DFT results

crystal  symmetry  system  experimental value  functional  remark  result
MgScPtAu  F-43m  -  -  HISS  -  density of states within about 0.2 eV of the Fermi energy 0.384 states/eV per atom; Fermi-surface average of v_F 10.33 10⁵ m/s; Hill shear modulus 41.58 GPa; Young's modulus (Voigt–Reuss–Hill average) 111.6 GPa; c11 152.1 GPa; c12 100.4 GPa
tungsten digermanide  I4/mmm  -  -  optB88-vdW  -  volume per atom 15.5 Å^3/atom
La2PtTe  R-3m  -  -  rev-vdW-DF2  -  volume per atom 31.4 Å^3/atom
rubidium azide  P4/mmm  -  -  LDA  -  hole effective mass m_h* harmonically averaged over directions 1.706 m_e
LaCuZnGa2  I-4m2  -  -  HSEsol  without LO-TO splitting  maximum zone-center phonon frequency (no LO-TO splitting) 219 cm^-1
Au2In2BiSb  P-4m2  -  -  r2SCAN  -  formation energy per atom -0.10 eV atom⁻¹
TaN  P-62m  +1.6% biaxial strain in the (0001) plane, other dimensions held  -  PET-OMat-S (machine-learned potential)  -  elastic strain energy 13.14 meV atom⁻¹; half-trace of the in-plane stress tensor (compression negative) 10.99 GPa
HfZrRu2Sb2  P-4m2  +1.2% uniaxial strain along [110]  -  MACE-MPA-0 (machine-learned potential)  without LO-TO splitting  maximum zone-center phonon frequency (no LO-TO splitting) 214 cm^-1
Ga4PAs2Sb  I-4  -  -  PBEsol  -  compression modulus 68 GPa
CdZn7S5Se3  P3m1  -  -  r²SCAN+rVV10  -  volume per atom 21.1 Å^3/atom
ordered Sc0.5In0.5N  P3m1  -  -  AM05  -  calculated band gap E_g 1.51 eV
LaRhZnGe2  I-4m2  -  -  SevenNet-l3i5 (machine-learned potential)  -  lowest optical phonon frequency at Γ (imaginary shown as negative) -33.77 cm^-1
anatase hafnium oxide  I41/amd  at 3 GPa  HfO2 (P21/c) at ambient pressure: volume = 11.53 Å³/atom (diffraction)  PET-OMAD-S (machine-learned potential)  -  volume per atom 13.6 Å^3/atom
Ta3Nb4  I4/mmm  -  -  mBEEF  doubtful: it includes the strain energy of another functional's geometry  formation energy per atom 0.01 eV atom⁻¹
cubic perovskite strontium titanate  -  +2.25% shear strain between [110] and [001]  unstrained SrTiO3 (cubic perovskite, Pm-3m): smallest direct gap = 3.75 eV (Γ-Γ)  RS-DDH  -  calculated minimum direct band gap 3.748 eV
Rh3Al5  Cmm2  -  -  r2SCAN  -  volume per atom 14.1 Å^3/atom